- YBiO3 (C2/m): HSE06 hybrid DFT computed direct band gap 3.94 eV, computed SOC-corrected band gap 3.10 eV, computed lowest direct energy gap with spin–orbit effects 3.79 eV [measured: YBiO3 (defective fluorite-type cubic, Fm-3m): smallest direct gap 3.6 eV (film, spectroscopic ellipsometry and optical transmission)]
- La2Zn4Al3Si (P-4m2): r2SCAN meta-GGA bare intraband plasma frequency ħω_p 3.58 eV, minimum unscreened ħω_p over polarizations 2.61 eV, lowest plasmon energy 13.33 eV, Q_LSP (−ε′/ε″) at 633 nm 0.04, solar absorptance of an opaque sample 38 %, light transmittance τ_v of a 10 nm layer 17 %
- K3ZnF5 (I4/mcm): HSE06 hybrid DFT computed direct band gap 6.53 eV, computed SOC-corrected band gap 6.51 eV
- Cs2B4O5(OH)4·H2O (P-1): r2SCAN meta-GGA electron m* at 19° relative to [011] 0.54 m₀, conduction-band effective mass at 8° from the a axis 0.56 m₀, electron m* at 18° relative to [01−1] 0.61 m₀
- Ni5PdS8 (F-43m): r2SCAN meta-GGA imaginary part of the dielectric constant due to interband transitions at 3 eV 11, imaginary part of the dielectric constant due to interband transitions at 5 eV 4.0
- SrAl4Te7 (Pmn21): r2SCAN+rVV10 hole effective mass along the b axis 0.70 m₀, c-axis hole mass m_h,c 2.0 m₀, hole effective mass along the a axis 4.1 m₀
- NaGdP4O12 (P21/c), 155Gd Mössbauer spectrum: r2SCAN meta-GGA gadolinium isomer shift δ_IS (rel. to source in SmPd3 matrix) 0.62 mm/s, gadolinium nuclear quadrupole coupling e²Qq 4.88 mm/s, V_zz at the Gd nucleus 11.1 ×10²¹ V/m², asymmetry parameter of the electric field gradient at Gd 0.64
- BaMgAu2Sn (I-4m2): r2SCAN meta-GGA reflectivity (450 nm) 51 %, reflectivity (550 nm) 63 %, reflectivity (633 nm) 62 %, reflectivity (650 nm) 63 %